First-principles data

## Ba3Ta2Se9 (space group P21/c)
optB88-vdW results
V/N: 28.8 A^3/atom
lab value: volume = 28.37 Å³/atom (273 K, diffraction)